* MgZnO2 (Pmm2): DFT (PBEsol) computed direct band gap 1.471 eV; vs experimental value: MgZnO2 (alloy, P63mc): band gap = 4.5 eV (film)
* ordered CdS0.75Se0.25 (No. 25), (001) biaxial strain, ε = +0.8%: revPBE computed direct band gap 0.932 eV
* ordered In0.5Al0.5N (No. 156): PET-MAD-S 1.6 (machine-learned potential) atomic volume 13 Å³/atom
* GeSiCSn (R3m): rVV10 a-axis lattice constant 3.136 angstrom, cell parameter along the c axis 25.93 angstrom, theoretical density 5.220 g cm⁻³, mean nearest-neighbor separation 2.173 angstrom
* brookite titanium dioxide (No. 61), (010) biaxial strain, ε = +1.6%: DFT (PBEsol) a-axis lattice constant 5.208 angstrom, b-axis length 9.009 angstrom, cell parameter along the c axis 5.531 angstrom, theoretical density 4.089 g cm⁻³, mean nearest-neighbor separation 1.884 angstrom, d_min(O–first shell) 1.865 angstrom; vs experimental value: TiO2 (oP24, Pbca): a = 9.19 Å (on the paper's own axes); unstrained TiO2 (brookite, Pbca): density = 4133 kg/m³ (theoretical (X-ray) density)
* Al2 Hf1 Mg1 O6 (No. 155): MACE-MPA-0+D3(BJ) (machine-learned potential) (remark: without LO-TO splitting) ω_max(Γ) 765 cm-1
* Zn5SSe3Te (Imm2), -1.6% biaxial strain in the (001) plane: PET-OMAD-S (machine-learned potential) atomic volume 22 Å³/atom
* Ir11 Ni1 (No. 187): optB88-vdW computed band-gap energy 0.0 eV
* WMoTe4 (P-6m2), +1.5% biaxial strain in the (0001) plane: rev-vdW-DF2 a-axis lattice constant 3.588 angstrom, cell parameter along the c axis 13.98 angstrom, theoretical density 8.419 g cm⁻³, mean nearest-neighbor separation 2.744 angstrom, d_min(Mo–first shell) 2.742 angstrom, maximum first-shell Mo–neighbour separation r_max 2.742 angstrom
* Se4 Ta1 V1 (No. 65), uniaxially strained by +0.75% along [001]: DFT (PBE) a-axis lattice constant 8.642 angstrom, b-axis length 8.844 angstrom, cell parameter along the c axis 3.598 angstrom, theoretical density 6.615 g cm⁻³, mean nearest-neighbor separation 2.518 angstrom, d_min(V–first shell) 2.479 angstrom
* Al2 La1 O6 Y1 (No. 121), (100) biaxial strain, ε = +3%: r²SCAN+D3(BJ) harmonic mean of the directional hole effective masses 0.993 m_0, strain energy Es 25.31 meV/atom, average in-plane normal stress (+ tensile, − compressive) 12.31 GPa
* C2 Si1 Ta1 (No. 156), lattice parameters set to TiSiC2 values: DFT (PBEsol) D(E) averaged from about 0.2 eV below to about 0.2 eV above EF 0.452 states/eV per atom, Fermi-surface average of vF 3.798 10⁵ m/s